Computed values

| crystal | space group | theory | remark | atomic volume [Å^3/atom] | expt. |
|---|---|---|---|---|---|
| MgSiO3 ilmenite | - | r²SCAN+D3 | - | 9 | volume 8.75 Å³/atom (diffraction) |
| triclinic WOF4 | P-1, No. 2 | rev-vdW-DF2 | - | 15 | WOF4 (C2/m): volume 14.86 Å³/atom (diffraction) |
| Ti3GeC2 MAX phase | - | optB88-vdW | - | 12 | - |
| rhombohedral B4C | R-3m, No. 166 | LAK | - | 7 | - |
| alpha-Cd3P2 | P42/nmc | HSE06+D3 | - | 23 | Cd3P2 (Pn-3m): volume 22.25 Å³/atom (diffraction) |
| Bi2Hg3S2Cl8 | C2/m | BEEF-vdW | - | 29 | volume 26.40 Å³/atom (293 K, diffraction) |
| gamma-Ag2WO4 | - | revPBE+D3 | D3 may have made this false | 15 | - |
| pyrite-type NiSe2 | - | DFT-PBE | - | 17 | volume 17.65 Å³/atom (diffraction) |
| NaCl-type LaP | - | HSEsol | - | 27 | volume 27.18 Å³/atom (diffraction) |
| cubic GaMo4S8 | F-43m, No. 216 | revPBE | - | 19 | volume 17.77 Å³/atom (diffraction) |
| B2 ScRh | - | PET-MAD (a learned potential that was trained on r²SCAN), at its own relaxed structure and not DFT's | - | 16 | volume 16.45 Å³/atom (diffraction) |
| AuCu3-type LuPt3 | - | r²SCAN0 | - | 16 | volume 16.33 Å³/atom (diffraction) |